{"formula": "B1 cadmium sulphide", "measured": "CdS (greenockite, P63mc): band gap = 2.4 eV", "xc": "TASK", "theoretical widest gap near the Fermi level [eV]": 1.323, "theoretical gap between filled and empty levels [eV]": 1.323}
{"formula": "MnZnCr4S8", "sg": "F-43m", "case": "neutral sulfur monovacancy (next to 3 Cr and 1 Zn), supercell size: 28 atoms", "xc": "HSE", "theoretical widest gap near the Fermi level [eV]": 0.436, "theoretical gap between filled and empty levels [eV]": 0.436, "net spin moment of the cell [μB]": 14, "largest spin moment on one atom [μB]": 4.395}
{"formula": "In2Al3PSb4", "sg": "Imm2", "xc": "HSEsol", "theoretical widest gap near the Fermi level [eV]": 0.901, "theoretical gap between filled and empty levels [eV]": 0.901}
{"formula": "Te2O3F2", "sg": "P-1", "xc": "GW (G0W0@r2SCAN)", "theoretical widest gap near the Fermi level [eV]": 5.314, "theoretical gap between filled and empty levels [eV]": 5.314}
{"formula": "SrCu2GeS4", "sg": "P3_221", "case": "neutral strontium interstitial, supercell size: 24 atoms", "measured": "undoped SrCu2GeS4 (trigonal): band gap = 2.8 eV", "xc": "mBEEF", "theoretical widest gap near the Fermi level [eV]": 1.295, "theoretical gap between filled and empty levels [eV]": 1.295}
{"formula": "SnPtSe4", "sg": "C2/m", "case": "selenium-site sulfur (next to 2 Pt and 1 Sn), on 1 of 24 sublattice sites", "xc": "HSE06+D3(BJ)", "theoretical widest gap near the Fermi level [eV]": 0.843, "theoretical gap between filled and empty levels [eV]": 0.843}
{"formula": "K3YCl6", "sg": "R-3", "case": "neutral neon interstitial, supercell size: 30 atoms", "xc": "r²SCAN", "remark": "doubtful: the cell, or its vacuum, may be too small for this result", "theoretical widest gap near the Fermi level [eV]": 5.765, "theoretical gap between filled and empty levels [eV]": 5.765}
{"formula": "15R-silicon carbide", "sg": "R3m", "measured": "band gap = 2.99 eV (15-layer polytype, optical)", "xc": "HSE", "theoretical widest gap near the Fermi level [eV]": 2.891, "theoretical gap between filled and empty levels [eV]": 2.891}
{"formula": "Mg2Cd5ZnS8", "sg": "Cm", "case": "neutral sulfur monovacancy (site 6 of 8), supercell size: 32 atoms", "xc": "GW (G0W0@PBEsol)", "theoretical widest gap near the Fermi level [eV]": 2.464, "theoretical gap between filled and empty levels [eV]": 2.464}
{"formula": "silver aluminium telluride", "sg": "I-42d", "case": "tellurium-site arsenic, on 1 of 16 sublattice sites", "measured": "undoped AgAlTe2 (I-42d): band gap = 2.27 eV", "xc": "PBEsol+D3", "remark": "doubtful: the moment doesn't fit the electron count, so bands are partly filled on this k-mesh", "theoretical widest gap near the Fermi level [eV]": 1.166, "theoretical gap between filled and empty levels [eV]": 0.000}
{"formula": "Ga2Al2TeSe3", "sg": "P3m1", "case": "neutral selenium monovacancy (site 2 of 6), supercell size: 48 atoms", "xc": "PBEsol+D3(BJ)", "theoretical widest gap near the Fermi level [eV]": 0.236, "theoretical gap between filled and empty levels [eV]": 0.236}
{"formula": "PdSnS", "sg": "Pca2_1", "xc": "HSE", "theoretical widest gap near the Fermi level [eV]": 0.359, "theoretical gap between filled and empty levels [eV]": 0.359}